| crystal | case | method | calculated bandgap [eV] | expt. |
|---|---|---|---|---|
| BiTaSe₄ | 2D sheet, uniaxial strain of +1% in the sheet plane, transverse to the shortest primitive vector, no Poisson relaxation | PBEsol | 0.00 | - |
| rutile-type silica | at 4 GPa | HSE06@PBE | 7.74 | SiO2 (P42/mnm) at ambient pressure: optical gap 8.75 eV (single crystal, 290 K, optical absorption threshold) |